{"compound": "Suzuki-type Na6MgCl8", "method": "r2SCAN, Reuss's bound at 300 K", "Reuss bulk modulus KR at 300 K (r2SCAN) [GPa]": 20.8}
{"compound": "BaCd3Sn4P8", "space_group": "#81", "method": "DFT (r2SCAN)", "volume per atom [Å³ per atom]": 27}
{"compound": "Hf3ON3", "space_group": "#221", "method": "DFT (r2SCAN)", "volume per atom [Å³ per atom]": 12}
{"compound": "KNiO2", "space_group": "C2/m", "system": "temperature: 300", "method": "hybrid DFT (HSE06)", "remark": "without scattering by spins", "highest principal lattice thermal conductivity at 300 K from the Peierls–Boltzmann equation with the HSE06 hybrid functional [W/(m K)]": 13.68, "isotopically pure mean κL at 300 K (HSE06, BTE) [W/(m K)]": 6.06, "lattice thermal conductivity along the a axis at 300 K from the Boltzmann transport equation with HSE06 [W/(m K)]": 2.62, "BTE-calculated LTC along the b axis at 300 K using HSE06 [W/(m K)]": 1.45, "c-axis κl at T = 300 K obtained by solving the BTE at the HSE06 level [W/(m K)]": 13.68}
{"compound": "BeGaBO4", "space_group": "#82", "method": "DFT (r2SCAN)", "phononic thermal conductivity κph parallel to the crystallographic a axis at 300 K from the BTE at the r2SCAN level [W/(m K)]": 47.42, "κL along b at 300 K (r2SCAN, phonon BTE) [W/(m K)]": 47.42, "κph ∥ c (300 K, BTE, r2SCAN) [W/(m K)]": 46.01, "MFP below which phonons contribute 50% of κ_lat at 300 K (r²SCAN, BTE) [nm]": 219.8, "r2SCAN-BTE orientationally averaged lattice thermal conductivity at 300 K in the isotopically pure limit [W/(m K)]": 48.49, "Γ_4ph/Γ_total of heat-carrying phonons at 300 K (r2SCAN, BTE) [%]": 2.1}
{"compound": "CsInSb4", "space_group": "#62", "method": "r2SCAN+rVV10", "modulus of rigidity (G) [GPa]": 14, "elastic modulus [GPa]": 35}
{"compound": "LiNd4Ga6Al6", "space_group": "#229", "method": "a learned potential, quasi-harmonic to first order, on a structure that the potential relaxed and DFT didn't", "coefficient of linear thermal expansion parallel to c at 300 K (machine learning force field) [×10⁻⁶ K⁻¹]": 15.4}
{"compound": "ZnSb2", "space_group": "I41/amd", "method": "DFT (r2SCAN)", "MFP below which phonons contribute 50% of κ_lat at 300 K (r²SCAN, BTE) [nm]": 144.7, "Γ_4ph/Γ_total of heat-carrying phonons at 300 K (r2SCAN, BTE) [%]": 15.2}
{"compound": "LaAgO2", "space_group": "#166", "method": "DFT (r2SCAN)", "phononic thermal conductivity κph parallel to the crystallographic a axis at 300 K from the BTE at the r2SCAN level [W/(m K)]": 7.79, "κL along b at 300 K (r2SCAN, phonon BTE) [W/(m K)]": 7.79, "κph ∥ c (300 K, BTE, r2SCAN) [W/(m K)]": 9.34, "MFP below which phonons contribute 50% of κ_lat at 300 K (r²SCAN, BTE) [nm]": 39.4, "r2SCAN-BTE orientationally averaged lattice thermal conductivity at 300 K in the isotopically pure limit [W/(m K)]": 8.34, "Γ_4ph/Γ_total of heat-carrying phonons at 300 K (r2SCAN, BTE) [%]": 13.9}
{"compound": "ZrB2", "space_group": "#141", "method": "phonons alone in r2SCAN, at 300 K", "electronic mean free path ℓ at T = 300 K calculated with r²SCAN [nm]": 110.1}
{"compound": "Li2GaAlSi2(112) slab", "space_group": "#115", "method": "DFT (r2SCAN)", "surface energy γ [J m-2]": 0.9}
{"compound": "YCoGe2", "space_group": "Cmcm", "method": "DFT (r2SCAN)", "bulk modulus B0 [GPa]": 115}
{"compound": "InAlSe3", "space_group": "#160", "method": "r2SCAN+rVV10", "bulk modulus B0 [GPa]": 37}
{"compound": "ZnGeCl4", "space_group": "#14", "method": "hybrid DFT (HSE06)", "volume per atom [Å³ per atom]": 32}
{"compound": "ScTiFeCo", "space_group": "#216", "method": "DFT (r2SCAN)", "magnetic moment [Bohr magnetons per atom]": 0.0}
{"compound": "tetragonal TlS", "space_group": "#140", "method": "r2SCAN+rVV10", "volume per atom [Å³ per atom]": 26, "observed": "volume 25.76 Å³/atom (diffraction)"}